We ran HSE06 ΔSCF on r²SCAN+rVV10 geometries on a Zr atom (bonded to 4 Cl and H) of intact adsorbed ZrCl4 on Si0.5Ge0.5(100)-2×1 with 1 ML of H (one on every dimer atom) (adsorbate coverage of 0.82 per nm²) (remark: not checked against measurements; one random arrangement of the alloy; less sure, as electrons probably drifted into a level that the hole pulls down; less sure for a transition metal in a compound) and found that its zirconium 3d5/2 core-electron binding energy shift (ΔCEBE) from Zr bonded to 4 Cl in gaseous ZrCl4 is -2.04 eV. When a C atom (in C2H4O; bonded to 3 H and C) of reacted MeCHO (turned into C3H7O (with CH3 from the slab, on Si)) on amorphous SiO2 with 4.1 Si-CH3 groups/nm² (adsorbate coverage of 0.69 per nm²) is calculated with HSE06 ΔSCF on r²SCAN+rVV10 geometries (remark: not checked against measurements; one small patch, and a learned potential made the glass; other products may be lower), the core-level C 1s binding-energy shift (relative to C bonded to 3 H and C in gaseous MeCHO) is -1.89 eV. We ran r²SCAN+rVV10 on the reaction HfI4 → HfI3* + I* on amorphous Al2O3 with 7.2 OH per 100 Å² of surface (in-plane cell area 1.11 nm²) (remark: one patch of a glass that a learned potential made; other bonds change too; the slab has a lower form) and found that its r(Hf–O) for the bond formed, product structure is 2.28 Å and its r(I–Al) for the bond formed, product structure is 2.57 Å. When the conversion of [Ti(OH)4(H2O)2] to [TiO(CHO2)(OH)(H2O)3] in water with uptake of CH2O2 and release of H2O (ligand, in any protonation state: formate) is calculated with ωB97M-V/SMD//B3LYP-D4 with 12 explicit outer waters plus a DLPNO-CCSD(T) correction found without them (remark: not checked against measurements, and ωB97M-V/SMD's mean absolute error on binding constants is 1.8 log units), the logarithm of the equilibrium constant (log_10 K) at 25 °C is 13.4. When BBB* on Si-terminated TaSi2(10-12) is calculated with optB88-vdW//rev-vdW-DF2 (remark: the same calculation in rev-vdW-DF2 missed its lab check; the surface itself rearranges), the ΔEf [BH3(g)/H2(g) reference] is -2.05 eV. We ran r²SCAN+rVV10 on the reaction MoO2Cl2 → MoO2Cl* + Cl* at a full inhibitor layer of (dimethylamino)trimethylsilane (bound by SiMe3(NMe2) + H* → SiC3H9* + C2H7N; 2.5 per nm²), less one molecule per cell, on amorphous HfO2 with 6.7 OH per 100 Å² of surface (in-plane cell area 1.19 nm²) (remark: not checked against measurements; from a constrained structure, not a true saddle; one patch of a glass that a learned potential made) and found that its ΔE‡ relative to the separated reactants is -1.73 eV and its ΔETS, inhibited minus uninhibited surface, each at its best site is 0.01 eV. We ran HSE06 on r²SCAN geometries on an O atom (bonded to 1 In, 1 Ga and 1 Zn at 1.81 to 2.38 Å) in amorphous indium gallium zinc oxide with an atomic ratio of In:Ga:Zn = 3:2:1 (sample 2, generated by quenching, no defect introduced) (remark: such values missed their lab check; a learned potential made the glass) and found that its nuclear quadrupole coupling constant C_Q of ¹⁷O is -3.84 MHz. When the gas-phase dissociative ionization e⁻ + Mo(C4H6)(CO)4 → Mo(CO)4 + 1,3-C4H6⁺ + 2 e⁻ (ligand: butadiene) is calculated with B2GP-PLYP-D3(BJ)//ωB97X-D3(BJ) (remark: not checked against measurements), the 0 K thermochemical threshold energy is 11.05 eV. We ran PBE0-D3(BJ)/SMD//B3LYP-D4 with no outer waters on the aqueous conversion of [Ce(C3H3O4)(OH)(H2O)6]²⁺ (square antiprismatic, singlet, ligand bound by 1 carboxyl O, protonated at carboxyl O) to [Ce(C3H2O4)(H2O)7]²⁺ (tricapped trigonal prismatic, singlet, ligand bound by 2 carboxyl O) (balanced by liquid water; ligand, in any protonation state: malonate) (remark: not checked against measurements) and found that its standard ΔG at 25 °C is 20.3 kJ/mol. We ran HSE06 on Zn on a lattice site adjacent to an interstitial H atom (Zn_Si–H_i) in diamond cubic silicon (charge 0, spin 1/2, about C1 symmetry, nucleus: Si with 4 Si at 2.36 to 2.37 Å, 7.77 Å from the atom with the most spin) (remark: probably depends on the cell's size; the isotropic part lacks core polarization) and found that its ²⁹Si principal hyperfine coupling constant (smallest in magnitude) is -3.98 MHz, its intermediate-magnitude principal value of the ²⁹Si hyperfine tensor is -4.48 MHz and its ²⁹Si principal hyperfine coupling constant of largest magnitude is -15.9 MHz. When H_i in a-In-Ga-Zn-O (In:Ga:Zn = 1:3:2) (average over sites) is calculated with HSE06 (relaxed in HSE06) + transition-state theory with r²SCAN prefactors (remark: a learned potential made the glass; not checked against measurements), the lg(k/s⁻¹) of the lowest-barrier H⁺ hop to a different O at 100 °C, charge state +1 is 4.6, the lg(k/s⁻¹) of the lowest-barrier H⁺ hop to a different O at 250 °C, charge state +1 is 7.0 and the lg(k/s⁻¹) of the lowest-barrier H⁺ hop to a different O at 400 °C, charge state +1 is 8.3. We ran PBE0-D3(BJ)/SMD//B3LYP-D4 with no outer waters on [In(H2O)6]³⁺(aq) + F⁻(aq) ⇌ [InF(H2O)5]²⁺(aq) + H2O (remark: the same calculation in ωB97M-V/SMD missed its lab check; the method's mean absolute error on like measurements is 8.8 log units) and found that its log10 of the association constant at 25 °C is 21.0. When the gas-phase ion-pair formation e⁻ + SiHMeCl2 → SiMeCl2⁺ + H⁻ + e⁻ is calculated with r²SCAN-D4//ωB97X-D3(BJ) (remark: not checked against measurements), the 0 K thermochemical threshold energy is 10.39 eV. We ran scalar-relativistic ωB97M-V on a single gas-phase pair of neutral B and In atoms (head-on approach along the lowest potential curve found, at the stated c.m. energy) (remark: not checked against measurements) and found that its distance of closest approach at 1 eV is 1.695 Å, its distance of closest approach at 3 eV is 1.575 Å, its distance of closest approach at 10 eV is 1.354 Å, its distance of closest approach at 30 eV is 1.096 Å, its distance of closest approach at 100 eV is 0.821 Å and its distance of closest approach at 300 eV is 0.609 Å. We ran r2SCAN on oxygen vacancy (V_O) close to the interface between amorphous SiO2 and amorphous InGaZnO4 (0.3 Å into the amorphous SiO2 from interface 1, total charge +1, reaction: H in the O vacancy → the vacancy + H on a nearby anion) (remark: one path at one site in one model; may include a change elsewhere in the stack; not checked against measurements) and found that its Ea,fwd is 1.87 eV, its barrier height for the reverse reaction is 1.38 eV and its reaction energy is 0.49 eV. When an interstitial Ni atom (Ni_i) in hexagonal lanthana (space group #164) is calculated with r²SCAN with HSE06 band edges (remark: a lower state may be missing; less sure for a partly filled d or f shell; r2SCAN misplaces the host's 4f levels; the host's gap may be too narrow), the charge-state transition level (2+/1+) referenced to the VBM is 2.51 eV, the charge-state transition level (2+/1+) under the CBM is 2.77 eV, the charge-state transition level (1+/0) referenced to the VBM is 2.84 eV, the charge-state transition level (1+/0) under the CBM is 2.44 eV, the charge-state transition level (0/2−) referenced to the VBM is 4.70 eV and the charge-state transition level (0/2−) under the CBM is 0.58 eV. When the aluminum (111) surface with a quarter of its top-layer atoms replaced by tantalum is calculated with r²SCAN+rVV10 (remark: the added element's arrangement is assumed), the work function Φ is 4.21 eV. We ran PBEsol + transition-state theory with r²SCAN vibrations on ZrSi (zirconium monosilicide) (space group #63) (Si-rich by 0.2 at.%) (remark: the same calculation in r2SCAN missed its lab check on diffusion in compounds; a lower path may exist) and found that its Arrhenius activation energy of the c-axis mass-transport diffusion coefficient of Si (not the tracer coefficient) at 300 °C is 3.49 eV, its base-10 logarithm of the net-transport diffusion coefficient of silicon along [001], as distinct from its tracer value, in cm²/s at 100 °C is -53.2, its base-10 logarithm of the net-transport diffusion coefficient of silicon along [001], as distinct from its tracer value, in cm²/s at 300 °C is -36.8 and its base-10 logarithm of the net-transport diffusion coefficient of silicon along [001], as distinct from its tracer value, in cm²/s at 400 °C is -32.2. We ran r²SCAN+rVV10 on Be/Ti co-substituted wurtzite AlN with cation-site fractions of 25% Be and 25% Ti (zero external stress, random alloy modelled by one Al24Be12Ti12N48 SQS) (remark: functionals disagree widely) and found that its clamped static relative permittivity perpendicular to the c axis is 11.39 and its static dielectric constant parallel to c at constant strain, ε∥^S is 31.01. When the Σ57 (871)[-111] symmetric tilt grain boundary in bcc Mo is calculated with r²SCAN + Landauer transport (remark: this method missed its lab check), the Sharvin-corrected specific resistance is 0.575 fΩ m², the average reflection probability R is 40.2 % and the area-normalised Landauer conductance, G/A is 0.6979 ×10¹⁵ S/m². We ran transition-state theory on rev-vdW-DF2//r²SCAN+rVV10 on bis(acetylacetonato)dioxomolybdenum adsorbed on β-Si3N4(0001) surface with OH and NH densities of 6.0 and 6.0 nm⁻², respectively (in-plane cell area 1.50 nm²) (remark: not checked against measurements; the slab has a lower form) and found that its Arrhenius parameter Ea of molecular desorption at 250 °C is 1.12 eV, its decadic logarithm of the molecular desorption rate constant in s⁻¹ at 150 °C is 6.2, its decadic logarithm of the molecular desorption rate constant in s⁻¹ at 250 °C is 8.7, its decadic logarithm of the molecular desorption rate constant in s⁻¹ at 350 °C is 10.4 and its decadic logarithm of the molecular desorption rate constant in s⁻¹ at 450 °C is 11.7. When a C atom (bonded to 3 H and N; one of 2 alike) of intact adsorbed SiMe3(NMe2) on hydroxylated anatase TiO2(001), with 4.7 terminal OH per nm² (coverage 0.78 per nm²) is calculated with HSE06 ΔSCF on r²SCAN+rVV10 geometries (remark: its lab check passed, but had no case like this; the real surface's full reconstruction is left out; at best metastable, as a reacted form is lower), the C 1s binding energy (referenced to the vacuum level of the adsorbate-free surface, calibrated to one measured line) is 290.63 eV. When Pbcn-phase Hf0.5Zr0.5O2 with Sb substituting 6.25% of the cations, compensated by O vacancies at 1.56% of O sites (zero external stress, random alloy modelled by one Hf15Zr15Sb2O63 SQS) is calculated with r2SCAN (remark: not checked against measurements), the theoretical bandgap (counting any defect levels) is 2.46 eV. We ran HSE06 on an O vacancy near the Al2O3/4H-SiC(0001) interface (interface 2, 4H-SiC (000-1) (C face)/amorphous Al2O3, d = 1.8 Å into the Al2O3, site bonded to 3 Al atoms) (remark: one site in one model) and found that its M_tot (spin) for charge state -1 is 1 Bohr magnetons, its shortest Al···Al separation across the vacancy, charge state -1 is 2.57 Å and its maximum on-site spin moment from Hirshfeld partitioning, on Al, charge state -1 is 0.26 Bohr magnetons. When an O atom (bonded to 1 In and 3 Zn; 2.97 Å from the defect) at an O vacancy (charge +2; the missing O was bonded to 2 In and 2 Zn; nearest metals Zn at 1.8 Å, Zn at 2.4 Å, In at 2.6 Å, Zn at 2.6 Å and In at 2.7 Å) in amorphous indium-zinc oxide (1:3 In:Zn) is calculated with r2SCAN (remark: not checked against measurements; a learned potential made the glass; without the cell's charged background, about 0.2 eV higher per unit of positive charge; with the core hole its sign may differ), the initial-state O 1s core-level binding energy shift relative to the O average in the defect-free film is 0.14 eV and the initial-state contribution to the O 1s binding energy shift, referenced to the same atom with no defect present is 0.22 eV. We ran r2SCAN on an O atom (bonded to 1 In and 2 Ga; to 1 In, 2 Ga and 1 Zn without the defect; 3.32 Å from the defect) at an O vacancy holding one H (charge -1; as H on metal; the missing O was bonded to 1 In, 1 Ga and 2 Zn; nearest metals Ga at 1.9 Å, In at 2.2 Å, Zn at 2.2 Å, Zn at 2.7 Å and Zn at 3.6 Å) in melt-quenched amorphous InGaZnO4 (quench rate 270 K/ps) (remark: not checked against measurements; a learned potential made the glass; it may ionize in a larger cell; metals trap two of the electrons, and in HSE06 such forms are almost never as stable as charge +1; without the cell's charged background, about 0.2 eV higher per unit of positive charge; with the core hole its sign may differ) and found that its initial-state O 1s core-level binding energy shift relative to the O average in the defect-free film is 0.01 eV and its initial-state contribution to the O 1s binding energy shift, referenced to the same atom with no defect present is -0.13 eV. We ran rev-vdW-DF2 on the WO(C2H5)F3/W(110) adsorption system and found that its nearest-neighbour distance from adsorbate W to surface W is 2.60 Å, its shortest C-W distance (adsorbate C, surface W) is 2.53 Å, its shortest H-W distance (adsorbate H, surface W) is 2.00 Å, its shortest F-W distance (adsorbate F, surface W) is 2.15 Å, its shortest O-W distance (adsorbate O, surface W) is 2.08 Å and its internal W-C bond length of the adsorbate is 2.18 Å. We ran r2SCAN on AlCTi2 MAX phase and found that its lattice parameter a is 3.0549 Å and its cell parameter along the c axis is 13.7153 Å. Experimentally, it has a = 3.06, c = 13.647 Å (powder XRD). We ran CCSD(T)//ωB97X-D3(BJ) on SeF(g) + e⁻ → Se⁻(g) + F(g) (remark: not checked against measurements) and found that its 0 K thermochemical threshold energy is 1.41 eV. When CoSi2 (cobalt disilicide) (space group #225) (fluorite structure, [100] tension superimposed on a constant hydrostatic tension of 2 GPa, other stress components relaxed, stress and strain relative to the hydrostatic state) is calculated with PBEsol (remark: past the first instability in r2SCAN), the true stress σ at a tensile strain of 15% is 15.4 GPa, the true stress σ at a tensile strain of 17.5% is 17.5 GPa, the true stress σ at a tensile strain of 20% is 19.8 GPa, the true stress σ at a tensile strain of 22.5% is 22.6 GPa, the true stress σ at a tensile strain of 25% is 25.2 GPa and the true stress σ at a tensile strain of 27.5% is 27.7 GPa. When Al at the Σ3 (112)[1-10] symmetric tilt grain boundary in fcc Ir (substituting for Ir, 2.76 solute atoms per nm²) is calculated with LAK + Landauer transport (remark: the same calculation in r2SCAN missed its lab check on pure metals' clean boundaries; may not be converged), the increase in resistance-area product over the clean boundary is 0.159 fΩ m², the Sharvin-corrected specific resistance is 0.762 fΩ m², the average reflection probability R is 60.0 % and the area-normalised Landauer conductance, G/A is 0.7873 ×10¹⁵ S/m². We ran HSE06 on r²SCAN geometries on an O atom (bonded to 3 In and 1 Zn; 2.75 Å from the defect) at interstitial H (charge -1; as a hydroxyl; nearest metals Zn at 2.5 Å, Ga at 2.5 Å, Zn at 2.5 Å, In at 2.6 Å and In at 2.8 Å) in amorphous indium gallium zinc oxide with an atomic ratio of In:Ga:Zn = 3:1:1 (remark: such values missed their lab check; a learned potential made the glass; it may ionize in a larger cell; metals trap two of the electrons, and in HSE06 such forms are almost never as stable as charge +1; includes a lasting rearrangement of the glass) and found that its nuclear quadrupole coupling constant C_Q of ¹⁷O is 3.29 MHz.